Calculated properties

Crystal & Symmetry & System & observed & Functional & Remark & Result \\
\hline
ordered Al$_{1.25}$In$_{0.75}$O$_3$ & P1, No. 1 & - & - & rSCAN & doubtful: it includes the strain energy of another functional's geometry & energy of mixing from In2O3 and Al2O3 in the Pbcn structure 24.79 meV/atom \\
hexagonal Li3P & P63/mmc & Si substituting for P, under +2% of biaxial strain in the (0001) plane, 1 in 18 & - & PBEsol & - & lattice constant a 4.314 Å; lattice constant c 7.530 Å; mean distance from the doped site to its 11 nearest neighbours 2.691 Å; change in volume per atom 0.449 % \\
NiCuAl2 & P4/mmm & (110) surface, 8.2 Å film & - & r²SCAN & - & work function 4.81 eV \\
rock-salt LaN & Fm-3m, No. 225 & - & a = 5.295 Å (NaCl type), density 6.73 g/cm³ (cubic, 298 K) & r²SCAN & - & lattice constant a 5.300 Å; density 6.822 g/cm³; mean distance to the nearest neighbour 2.650 Å; mean distance from La to its 6 nearest neighbours 2.650 Å \\
VHfS$_4$ & P2/m, No. 10 & 2D sheet, 2-layer & - & r2SCAN+rVV10 & - & work function 6.17 eV \\
beta-Sn(101) slab & - & slab thickness = 11.3 Å & - & PBE & - & density of states within about 0.2 eV of the Fermi level 0.470 states/eV per atom \\
Hf3ZrS8 & P2/m & - & - & PBE+D3(BJ) & - & lattice constant a 8.493 Å; lattice constant b 3.614 Å; lattice constant c 8.497 Å; density 5.643 g/cm³; mean distance to the nearest neighbour 2.541 Å; β of the conventional cell 94.85 ° \\
MoS$_2$ & - & 2D sheet, in-plane strain ε$_{xx}$ = ε$_{yy}$ = +1.2% & - & PBEsol & - & ionization potential 5.95 eV \\
Mo$_4$S$_3$Se$_4$Te & Pm, No. 6 & P at the Se position (site 4 of 4), sublattice concentration 1/8 & - & r2SCAN+D3(BJ) & - & computed widest gap near the Fermi level 0.335 eV; computed gap between filled and empty levels 0.000 eV \\
hexagonal close-packed Pd(10-10) slab & - & slab thickness = 11.8 Å & - & PBEsol & - & mean distance to the nearest neighbour 2.683 Å; distance between the film's outermost nuclei 9.723 Å; shortest distance between two atoms 2.674 Å \\
Y2Al5In & I4/mmm & - & - & optB88-vdW & - & density of states within about 0.4 eV of the Fermi level 0.363 states/eV per atom \\
Ga2AlBAs4 & Pm & - & - & LDA & - & mean electron mass 0.21 electron masses \\
B$_4$P$_3$N & P-43m, No. 215 & - & - & GW (G0W0@PBE) & - & computed band gap 1.36 eV \\
chalcopyrite MgGeP$_2$ & - & Bi at the Ge position, sublattice concentration 1/8 & - & r²SCAN & - & lattice constant a 5.782 Å; lattice constant c 10.83 Å; mean distance from the doped site to its 4 nearest neighbours 2.671 Å; change in volume per atom 2.916 % \\
R8 Ge & R-3 & (11-20) surface, 17.5 Å film, hydrogen-capped & - & LDA & doubtful & work function 3.88 eV \\
Y$_2$Sc$_2$InN$_5$(110) slab & I4/mmm, No. 139 & slab thickness = 4.8 Å & - & PBE & - & computed band gap 1.05 eV \\
WS$_2$ & - & vanadium at the W position in a sheet, 14.3% V substitution & - & PBEsol & doubtful & net spin moment of the cell 0.333 μB; largest spin moment on one atom 0.109 μB \\
Li3PSeS3 & Cm & - & - & LDA & - & mean distance from S to its nearest neighbour 2.046 Å; mean distance from Se to its nearest neighbour 2.200 Å \\
Ge$_4$SnSiN$_8$ & R3m, No. 160 & neutral antisite Si on the Ge sublattice (6-fold site), 28-atom supercell, referenced to the pure elements & - & AM05 & doubtful: it includes the strain energy of another functional's geometry & defect formation energy -2.09 eV \\
Cu3TaSe4 & P-43m & - & a = 5.66 Å (powder, X-ray diffraction) & PBEsol & - & lattice constant a 5.584 Å; density 6.558 g/cm³; mean distance to the nearest neighbour 2.429 Å; mean distance from Cu to its 4 nearest neighbours 2.427 Å \\
AlB2N3 & I-4m2 & Si substituting for Al, 1 in 5 & - & MACE-MPA-0 (machine-learned potential) & - & substitution energy 0.58 eV \\
ordered BiBr$_{1.5}$I$_{1.5}$ & - & 2D sheet & - & HSE06@PBE & doubtful & electron affinity 3.86 eV \\
Ge$_3$Si$_2$C(100) slab & Imm2, No. 44 & slab thickness = 5.5 Å & - & r²SCAN & - & work function 5.09 eV \\
RhPtO$_4$ & P3m1, No. 156 & F at the O position (site 2 of 4), sublattice concentration 1/16 & - & PBE+D3(BJ) & - & substitution energy 0.49 eV \\
VNbO$_4$(110) slab & I4$_1$md, No. 109 & slab thickness = 4.7 Å & - & r²SCAN & - & surface energy 1.08 J/m² \\
zinc-blende AlP & F-43m & (110) surface, 7.7 Å film & bulk AlP (zincblende, F-43m): smallest direct gap 3.62 eV (300 K, excitonic gap, photoluminescence) & r²SCAN & - & computed smallest direct gap 2.127 eV \\
Sc$_2$InAl$_3$N$_6$ & P31m, No. 157 & - & - & PBE & doubtful: it includes the strain energy of another functional's geometry & energy of formation -1.14 eV per atom \\
Al$_2$S$_3$ & R-3c, No. 167 & neutral S vacancy, aluminum-rich, 30 atoms/cell & - & optB86b-vdW & doubtful: it includes the strain energy of another functional's geometry & defect formation energy 1.85 eV \\
rock-salt ZrC & Fm-3m & (001) surface, 9.3 Å film & ZrC (Fm-3m): work function 3.8 eV & PBEsol & - & work function 3.99 eV \\
Ta(110) slab & Im-3m, No. 229 & slab thickness = 13.9 Å & - & MS2 & - & density of states within about 0.2 eV of the Fermi level 1.263 states/eV per atom \\
RhTe$_2$(001) slab & Pa-3, No. 205 & slab thickness = 6.4 Å & - & MACE-MPA-0 (machine-learned potential) & - & surface energy 0.45 J/m² \\
Nb$_2$HfO$_6$(001) slab & P4$_2$/mnm, No. 136 & slab thickness = 17.9 Å & - & PBEsol & doubtful: the cells may differ in a second way, such as a distortion that only some of them made, so their differences needn't come from the stated change & electron affinity 3.70 eV \\